{"compound": "TiMoS2Se2", "space_group": "P3m1", "system": "same cell size and shape as WMoS2Se2", "method": "LDA", "Fermi-level density of states [states/eV per atom]": 0.286}
{"compound": "TiTaCo6", "space_group": "P4/mmm", "system": "+2% uniaxial deformation along [100], cell otherwise fixed", "method": "PBEsol", "N(E) within ~0.2 eV of E_F [states/eV per atom]": 1.175, "energy relative to the unstrained structure [meV per atom]": 4.950, "σ (uniaxial, tension positive) [GPa]": 7.052}
{"compound": "PbSi3CGe3", "space_group": "Pmm2", "method": "r²SCAN", "remark": "doubtful", "N(E) within ~0.2 eV of E_F [states/eV per atom]": 0.009}
{"compound": "TiGa", "space_group": "P4/nmm", "system": "on the lattice of TiAl", "method": "LDA", "lowest zone-centre optic mode frequency (negative when imaginary) [1/cm]": -47.30}
{"compound": "ordered W0.5Mo0.5Te2", "space_group": "P-6m2", "system": "at a pressure of 4 GPa", "method": "HSE06", "computed electronic band gap [eV]": 0.85}
{"compound": "TaAg", "space_group": "P4/nmm", "system": "applied [110]–[001] shear of +3%", "method": "r²SCAN", "N(E) within ~0.2 eV of E_F [states/eV per atom]": 0.780, "Fermi-surface average of v_F [10⁵ m/s]": 4.312, "energy relative to the unstrained structure [meV per atom]": 3.885, "tangential stress [GPa]": 2.373}
{"compound": "Hf3CN2", "space_group": "I4/mmm", "method": "PBEsol", "product of resistivity and electron mean free path along the c direction [10⁻¹⁶ Ω m²]": 15.96}
{"compound": "Zn2HgS3", "space_group": "P3m1", "method": "MACE-MPA-0 (machine-learned potential)", "volume [Å³/atom]": 22.3}
{"compound": "Fe3CoS2Se2", "space_group": "Pm", "method": "PET-OMat-S (machine-learned potential)", "remark": "without LO-TO splitting", "highest optical phonon frequency at Γ [1/cm]": 416}
{"compound": "In7Sb", "space_group": "P-6m2", "method": "PBE", "remark": "doubtful", "N(E) within ~0.2 eV of E_F [states/eV per atom]": 0.510}
{"compound": "ordered Sn0.5Ge0.5S0.5Se0.5", "system": "atomically thin sheet, +1% uniaxial strain along the shortest lattice vector", "method": "HSE06@PBE", "remark": "doubtful: the k-points may have missed a band edge, or a crossing of bands", "computed electronic band gap [eV]": 1.45}
{"compound": "K2TaSbO6", "space_group": "P4/mmm", "method": "r²SCAN", "E_form [eV/atom]": -2.32}
{"compound": "La2YAlO6", "space_group": "P4/mmm", "method": "LAK", "volume [Å³/atom]": 13.7}
{"compound": "La2NiZnO6", "space_group": "R-3", "system": "under uniaxial strain of -1.5% in the [0001] direction", "method": "PBEsol", "energy relative to the unstrained structure [meV per atom]": 1.795, "σ (uniaxial, tension positive) [GPa]": -3.254}
{"compound": "arsenic(III) iodide", "system": "atomically thin sheet", "method": "HSE06@PBE", "E_vac − E_CBM [eV]": 3.57}
{"compound": "ordered AlAs0.5Sb0.5", "space_group": "P3m1", "method": "LDA", "E_form [eV/atom]": -0.27}
{"compound": "Zr3STe5", "space_group": "P3m1", "method": "optB86b-vdW", "N(E) within ~0.2 eV of E_F [states/eV per atom]": 0.309}
{"compound": "LiCrS2", "space_group": "C2/m", "method": "PBEsol", "volume [Å³/atom]": 14.9, "measured": "LiCrS2 (P-3m1): volume 15.57 Å³/atom (diffraction)"}
{"compound": "RuCoNiSi6", "space_group": "P3m1", "system": "-1.5% uniaxial strain along [0001]", "method": "vdW-DF-C09", "computed electronic band gap [eV]": 0.00}
{"compound": "ordered Cd0.5Zn0.5S", "space_group": "P3m1", "system": "(0001)-plane biaxial strain: +1%", "method": "WC", "volume [Å³/atom]": 22.1}
{"compound": "ordered In0.875Ga0.125Te0.5Se0.5", "space_group": "Pm", "system": "under uniaxial strain of +2% in the [100] direction", "method": "MACE-MPA-0+D3(BJ) (machine-learned potential)", "energy relative to the unstrained structure [meV per atom]": 1.771, "σ (uniaxial, tension positive) [GPa]": 0.890}
{"compound": "ordered MoS0.25Se0.75Te", "space_group": "P3m1", "system": "+1.6% biaxial strain parallel to (0001), zero out-of-plane strain", "method": "optB88-vdW", "computed electronic band gap [eV]": 0.00}
{"compound": "SnSi7Ge8", "space_group": "Cm", "system": "+2.4% biaxial strain in the (100) plane, other dimensions held", "method": "GFN1-xTB (tight binding)", "remark": "doubtful", "CBM effective mass [m0]": 0.36}
{"compound": "Zr3AlN", "space_group": "Cmcm", "method": "revTPSS", "N(E) within ~0.2 eV of E_F [states/eV per atom]": 0.586}
{"compound": "rhombohedral perovskite LAO", "system": "(11-20)-plane biaxial strain: +3%", "method": "PET-OMat-S (machine-learned potential)", "volume [Å³/atom]": 11.6, "measured": "unstrained LaAlO3 (R-3c): volume 11.05 Å³/atom (diffraction)"}
{"compound": "zinc-blende ZnTe", "system": "(001)-plane biaxial strain: -1.2%", "method": "PBE0", "computed electronic band gap [eV]": 2.57, "measured": "unstrained ZnTe (cubic, F-43m): band gap 2.26 eV (300 K)"}
{"compound": "Bi2Se2Te", "system": "atomically thin sheet, isotropic in-plane strain of +1%", "method": "LDA", "IP [eV]": 6.12}
{"compound": "Sc3C2F", "space_group": "P-3m1", "method": "r²SCAN", "lowest zone-centre optic mode frequency (negative when imaginary) [1/cm]": 90.67}
{"compound": "EuOs4P12", "space_group": "Im-3", "method": "PBE+U", "lattice parameter along the a axis [Å]": 8.134, "measured": "a = 8.079 Å (filled skutterudite)"}
{"compound": "trititanium aluminide", "space_group": "P63/mmc", "method": "MACE-MPA-0 (machine-learned potential)", "volume [Å³/atom]": 16.6, "measured": "volume 16.72 Å³/atom (300 K, diffraction)"}
{"compound": "cubic STO", "method": "GW (G₀W₀@PBE)", "computed electronic band gap [eV]": 3.31, "measured": "band gap 3.2 eV (powder, photoelectrochemical photocurrent spectrum)"}
{"compound": "face-centered cubic cobalt", "method": "SevenNet-l3i5 (machine-learned potential)", "VRH shear modulus G [GPa]": 63.02, "Young's modulus (Voigt–Reuss–Hill average) [GPa]": 156.1, "elastic tensor component C11 [GPa]": 131.9, "elastic tensor component C12 [GPa]": 83.33, "elastic tensor component C44 [GPa]": 116.8, "Poisson's ratio ν_H in the Hill approximation": 0.238, "measured": "Young's modulus 199.7 GPa (β (fcc), 298 K), C11 225 GPa (298 K), C12 160 GPa (298 K), C44 92 GPa (298 K), Poisson's ratio 0.337 (β (fcc), 298 K); Co (P63/mmc): shear modulus 79.3 GPa"}